Computed values

formula  symmetry  system  expt.  functional  remark  calculated band gap Eg [eV]
Hf₅Sb₄  I4/m, no. 87  -  -  hybrid DFT (HSE06)  -  0.00
CdZnSnCaO₄  Pm, no. 6  -  -  PBEsol0  -  2.23
CrCa₃N₃ (001) surface  Cmcm, no. 63  10.0-Å-thick slab  -  r²SCAN+rVV10  -  0.45
Ba2SeTe  R-3m  (11-20) surface, 9.5 Å film  -  hybrid DFT (HSE06)  -  2.53
Sn₄PtIr  P4/mmm, no. 123  -  -  hybrid DFT (HSE06)  -  0.00
CaTi2Ga4  I4/mmm  (100) surface, 10.2 Å film  -  r²SCAN+SOC  -  0.00
Ag₂SbS₃  Imm2, no. 44  -  -  DFT (r2SCAN)  doubtful: the cell's symmetry or starting geometry may have kept it from a lower structure  0.00
Al₄PAs₂Sb (100) surface  I4̄2m, no. 121  5.7-Å-thick slab  -  hybrid DFT (HSE06)  -  1.02
TaTi  Cmmm, no. 65  -  -  HISS  -  0.00
TaNb2Mo13  P4/mmm  -  -  HISS  -  0.00
Cd₃Mg₂STe₄ (100) surface  Imm2, no. 44  4.5-Å-thick slab  -  hybrid DFT (HSE06)  -  3.25
PtVNb₆ (100) surface  I4/mmm, no. 139  9.1-Å-thick slab  -  r²SCAN+SOC  -  0.00
AlCu₅AgPt (112̄0) surface  R3m, no. 160  4.2-Å-thick slab  -  vdW-DF-C09  -  0.00
BiSnAg (100) surface  I4mm, no. 107  5.0-Å-thick slab  -  hybrid DFT (HSE06)  -  0.00
HgCd₅S₃Te₃  Cm, no. 8  -  -  hybrid DFT (HSE06)  -  1.10
PdLi₂Br₆  P3̄1m, no. 162  2D sheet, 2-layer slab  -  HSE06+D3  -  2.27
WHfBaN₄  P2₁/m, no. 11  -  -  HSE12  -  3.34
Ca₂PF (010) surface  Pmmn, no. 59  10.6-Å-thick slab  -  HSE12  -  0.67
BaAuSbSe3  P21/m  (010) surface, 4.1 Å film  -  hybrid DFT (HSE06)  -  1.01
ZnYMgCa (110) surface  F4̄3m, no. 216  7.8-Å-thick slab  -  hybrid DFT (HSE06)  -  0.00
WS₂  R3̄m, no. 166  -  WS2 (P63/mmc): band gap = 1.38 eV  SCAN+rVV10  -  0.00
Hf₄CN₃  P3̄m1, no. 164  -  -  vdW-DF2  -  0.00
Al₃Zn (010) surface  C2/m, no. 12  8.4-Å-thick slab  -  vdW-DF3-opt1  -  0.00
V2CrMn  Fm-3m  -  -  HISS  -  0.00